Calculated properties

Compound & Symmetry & Case & lab value & Method & Remark & net magnetic moment μ [Bohr magnetons per atom] \\
\hline
Fe$_{2}$OS & R$\bar{3}$m & lattice fixed to that of Co$_{2}$OS & - & GGA-PBEsol & - & 0.00 \\
Y2MnNiO6 & P21/c & - & saturation moment per atom 0.497 μB (polycrystal, 5 K, magnetization up to 5 T) & r²SCAN & - & 0.50 \\
PdCoFe$_{2}$ & P4/mmm & uniaxial [001] strain of -1.2% & - & GGA-PBEsol & - & 1.90 \\
NiCo$_{2}$Ir & P$\bar{6}$m2 & - & - & WC & - & 1.19 \\
Zn$_{4}$Mn$_{3}$Cr & P4/mmm & - & - & GGA-PBEsol & not the ground state & 1.43 \\
PtMn & P4/mmm & +1% uniaxial strain along [001] & - & GGA-PBEsol & - & 0.00 \\
Ru$_{3}$CoSi$_{4}$ & Pm & uniaxial [100] strain of -0.75% & - & GGA-PBE & - & 0.07 \\
In$_{5}$Mn$_{2}$Sc$_{4}$ & Ibam & - & - & GGA-PBE & - & 0.47 \\
FeBi$_{2}$LaO$_{6}$ & R3 & - & - & SCAN & - & 0.50 \\
Ga$_{2}$CrMn & Fm$\bar{3}$m & - & - & DFT-LDA & - & 1.04 \\
Ni$_{3}$Fe$_{5}$ & C222 & -1% (001) biaxial strain & unstrained Fe0.625Ni0.375 (alloy): saturation moment per atom 1.914 μB (2 K, mean moment, mainly fcc) & GGA-PBEsol & - & 1.79 \\
MnMgTe$_{2}$ & P$\bar{4}$m2 & - & - & TPSS & - & 0.00 \\
NiFe & Pm$\bar{3}$m & - & NiFe (alloy, Fm-3m): saturation moment per atom 1.64 μB (magnetic induction) & GGA-PBEsol & - & 1.74 \\
NbVO$_{4}$ & Cmmm & -1% (100) biaxial strain & - & GGA-PBE & - & 0.31 \\
ε-HFeO$_{2}$ & Pmn2$_{1}$ & - & - & r2SCAN+rVV10 & - & 1.25 \\
NiAs-type CrTe & P6$_{3}$/mmc & ferromagnetic (10$\bar{1}$0) planes stacked antiferromagnetically & CrTe (P63/mmc): saturation moment per atom 1.25 μB (0 K) & GGA-PBE & - & 0.00 \\
L12 Pd$_{3}$Fe & - & +2.4% (110) biaxial strain & unstrained Pd3Fe (Cu3Au type, Pm-3m): saturation moment per atom 1 μB (approximate value) & r²SCAN & - & 1.11 \\
spinel Cr$_{2}$CdS$_{4}$ & - & ferromagnetic order & Cr2CdS4 (Fd-3m): net moment 0.857 μB/atom (at 2 K, by SQUID magnetometry, on a single crystal) & r²SCAN & - & 0.86 \\
Mn2SO4 & P2/c & - & - & GGA-PBEsol & - & 1.43 \\
FeAgO$_{2}$ & Cmcm & uniaxial [100] strain of +2% & - & r2SCAN+rVV10 & - & 0.00 \\
Mn2PbNb2O9 & Cmc21 & - & - & r²SCAN & - & 0.57 \\
MnZrSr$_{2}$O$_{6}$ & P4/mmm & - & - & SCAN & not the ground state & 0.30 \\
Co & Fd$\bar{3}$m & - & Co (P63/mmc): saturation moment per atom 1.72 μB (extrapolated to 0 K) & r²SCAN & - & 1.87 \\
FeCu$_{4}$F$_{7}$ & F$\bar{4}$3m & - & - & r²SCAN & - & 0.00 \\
ordered K$_{0.5}$Na$_{0.5}$Mn$_{2}$O$_{4}$ & Pmmn & - & - & PBE+U & - & 1.00 \\
ReNbS$_{2}$Se$_{2}$ & P$\bar{6}$m2 & - & - & rev-vdW-DF2 & - & 0.05 \\
NaMnO2 & P2/c & -2.4% biaxial strain in the (010) plane, other dimensions held & - & GGA-PBEsol & - & 0.00 \\
Pd$_{9}$Pt$_{2}$Mn & P$\bar{3}$m1 & lattice fixed to that of MnPt$_{2}$Ni$_{9}$ & - & r²SCAN & - & 0.45 \\
Al$_{2}$Fe$_{2}$ZnO$_{7}$ & C2/c & - & - & PBE+U & - & 0.00 \\
Mn2IrCu & C2/m, #12 & same cell size and shape as Mn2IrPd & - & GGA-PBE & - & 0.00 \\
Co$_{4}$B$_{3}$ & C2/c & - & - & GGA-PBEsol & - & 0.15 \\
WTiCo$_{2}$O$_{8}$ & Amm2 & - & - & GGA-PBEsol & not the ground state & 0.64 \\